Task: estimate the HISS result for As4Be2SiSn (space group I-4).
Answer: atomic volume 20.2 Å^3/atom

Task: estimate the PET-OMat-S+D3(BJ) (machine-learned potential) result for fluorite cerium dioxide (+1.5% uniaxial strain parallel to [001]).
Answer: atomic volume 13.5 Å^3/atom
Experimentally, unstrained CeO2 (Fm-3m) has a volume of 13.18 Å³/atom (298 K, diffraction).

Q: What does SevenNet-l3i5 (machine-learned potential) give for Co2Ge2Ni (space group R3m) (+0.8% uniaxial strain parallel to [11-20])?
A: The atomic volume is 12.1 Å^3/atom.

Q: What does PBEsol give for CoZr2 (space group I4/mcm)?
A: The atomic volume is 17.7 Å^3/atom.
Measurements on it find a volume of 18.62 Å³/atom (diffraction).

Task: estimate the LDA result for NiSi3Sr2 (space group Pmm2).
Answer: atomic volume 21.1 Å^3/atom

Q: What does r2SCAN+rVV10 give for CaSbSr (space group I4/mmm) (under 2 GPa)?
A: The atomic volume is 32.4 Å^3/atom.

Q: What does LAK give for AlC2Nb2Ti (space group P63/mmc)?
A: The atomic volume is 13.5 Å^3/atom.

Q: What does MS2 give for Cs2AuH5 (space group I4mm)?
A: The atomic volume is 23.1 Å^3/atom.

Task: estimate the LDA result for Co2HfSi2 (space group I4/mmm).
Answer: atomic volume 12.7 Å^3/atom

Q: What does B3PW91 give for ZnO (space group P3m1)?
A: The atomic volume is 12.1 Å^3/atom.
When ZnO (P63mc) is measured, the volume is 11.90 Å³/atom (298 K, diffraction).

Task: estimate the MACE-MPA-0 (machine-learned potential) result for CoMn2Ru3Sn2 (space group Fmmm).
Answer: atomic volume 14.9 Å^3/atom

Q: What does PBEsol give for Ge5N8Si (space group Cc)?
A: The atomic volume is 12.1 Å^3/atom.